Calculated properties

HISS gives a (1 0 0) slab of YSc4AlN6 (C2/m, #12) (d_slab = 9.5 Å) an E_vac − E_CBM of 1.89 eV.
r²SCAN gives a neutral Hf-on-In antisite in HfNbIn (I4mm) (27-atom cell, from the pure elements) a defect formation enthalpy ΔH_f of 0.12 eV.
r2SCAN+SOC predicts that a neutral Sr vacancy in SrSi2 (R-3m) (24-atom cell, Si-rich) (remark: doubtful: it includes the strain energy of another functional's geometry) has a defect formation enthalpy ΔH_f of 1.54 eV.
HSE06 gives Sc3HfTiN4 (C2/m, #12) a calculated band gap of 0.00 eV.
PBEsol predicts that Ca2LaCu (P4mm, #99) has a unit-cell edge length a of 3.598 angstrom and a lattice constant c of 9.423 angstrom.
r2SCAN+rVV10 predicts that Pd2Ni3 (R-3m, #166) has a N(E) within ~0.2 eV of E_F of 1.201 states/eV per atom, a spin polarization ratio near the Fermi energy of -69.76 % and a largest atomic spin magnetic moment of 0.893 μ_B.
r²SCAN predicts that a neutral Ir antisite on the Co site in Ir2CoGa4 (R-3m, #166) (28-atom host supercell) has a N(E) within ~0.4 eV of E_F of 0.489 states/eV per atom.
r²SCAN gives a (1 0 0) slab of Ag2SbF8 (C2/m, #12) (d_slab = 10.0 Å) an E_vac − E_F of 7.08 eV.
MS-B86bl gives a (1 0 0) slab of AgPS (Pnma, #62) (d_slab = 11.8 Å) an E_vac − E_CBM of 4.14 eV.
r2SCAN+rVV10 predicts that a neutral Ni antisite on the Hf site (15-fold site) in Hf5IrNi2 (Fmmm, #69) (supercell size: 32 atoms, reference: pure elements) has a defect formation enthalpy ΔH_f of 0.92 eV.
Stillinger-Weber (force field) predicts that Cd2HgSeTe2 (Cm, #8) (remark: without LO-TO splitting) has an ω_max(Γ) of 233 cm^-1.
r2SCAN+rVV10 gives alpha-SnSe (Pnma, #62) an atomic volume of 27.3 Å^3/atom. Experiment gives SnSe (Fm-3m) a volume of 27.27 Å³/atom (diffraction).
PBEsol gives Ti3AlC (Pm-3m) a N(E) within ~0.4 eV of E_F of 0.666 states/eV per atom.
r2SCAN+D3(BJ)-ATM predicts that a neutral vacancy on the Mo sublattice (next to 2 Mo, 2 Nb and 4 Ti) in Ti2NbMo5 (I4/mmm, #139) (supercell size: 32 atoms, reference: pure elements) has a defect formation enthalpy ΔH_f of 2.88 eV.
PET-MAD-S 1.6 (machine-learned potential) gives TaPt4 (I4/m, #87) a formation enthalpy of -0.63 eV per atom.
r²SCAN gives the (100) surface of Pt5Ge2 (C2/c) (10.7 Å film) an average distance from each atom to its closest neighbor of 2.442 angstrom, a slab thickness between the outermost nuclei of 8.822 angstrom and a smallest interatomic separation of 2.431 angstrom.
PBEsol predicts that LaRhGa5 (P4/mmm, #123) has a N(E) within ~0.4 eV of E_F of 0.348 states/eV per atom.
LDA gives Ni substituting for Rh in RhCo3Al4 (P4/mmm) (1 in 4) (remark: doubtful: it includes the strain energy of another functional's geometry) a substitutional energy of 1.00 eV.
r2SCAN+rVV10 gives an ultrathin sheet of RuTlOCl4 (C2/m, #12) (1L) (remark: doubtful) a N(E) within ~0.2 eV of E_F of 0.421 states/eV per atom.
SG4 gives Li2SrAsH (Cmcm, #63) a formation enthalpy of -0.73 eV per atom.
HSE03 predicts that a (0 0 1) slab of Ti8Al (I4/mmm, #139) (d_slab = 7.9 Å) has a calculated band gap of 0.00 eV.
WC gives Sc2NO (C2/c) (remark: doubtful: it includes the strain energy of another functional's geometry) a formation enthalpy of -2.88 eV per atom.
HSEsol predicts that a (11-20) slab of Hf3ZrBi2P2 (P3m1, #156) (d_slab = 5.7 Å) (remark: doubtful: it includes the strain energy of another functional's geometry) has a specific surface energy of 1.61 J m⁻².
HISS+SOC gives the (11-20) surface of Sc4C2SSe (P-6m2) (6.9 Å film) (remark: doubtful: this k-mesh is coarse for a metal) an E_vac − E_CBM of 2.77 eV.
r²SCAN predicts that MgZr2N (R3m) has a unit-cell edge length a of 3.294 angstrom, a lattice constant c of 23.20 angstrom, a density ρ of 5.045 g/cm3, an average distance from each atom to its closest neighbor of 2.505 angstrom and a smallest interatomic separation of 2.251 angstrom.
HSE06 gives a neutral vacancy on the Ge sublattice in wurtzstannite Cu2MnGeS4 (32-atom host supercell) a calculated widest gap in the density of states around E_F of 0.761 eV, a calculated energy gap between occupied and unoccupied states of 0.000 eV, a total magnetic moment per cell of 16 μ_B and a largest atomic spin magnetic moment of 4.383 μ_B. In the lab, undoped Cu2MnGeS4 (Pmn21) shows a band gap of 2.21 eV.
SCAN+rVV10 gives a Nb substitutional on Ta in Ta4WRu3 (I4/mmm, #139) (1/16 substitution) a N(E) within ~0.4 eV of E_F of 0.805 states/eV per atom.
PBEsol predicts that CsHSe (P2_1/m, #11) has a softest optical mode frequency at q = 0 (negative if unstable) of 16.05 cm^-1.
PBEsol+SOC gives a Ti substitutional on Pt in L12 Pt3Al (16.7% Ti substitution) a N(E) within ~0.4 eV of E_F of 0.798 states/eV per atom.
r²SCAN gives ZrTiGe (Ima2, #46) a calculated band gap of 0.00 eV.
PET-OMat-S (machine-learned potential) gives Ga4BiSb3S8 (R-3m, #166) a VRH shear modulus G of 20.65 GPa, a VRH Young's modulus of 54.74 GPa, a c11 of 85.40 GPa, a c12 of 35.01 GPa, a c13 of 43.20 GPa and a c33 of 61.05 GPa.
PET-OMat-S (machine-learned potential) gives Ca6Ir6Al2Ga (Immm) a bulk modulus B of 91 GPa.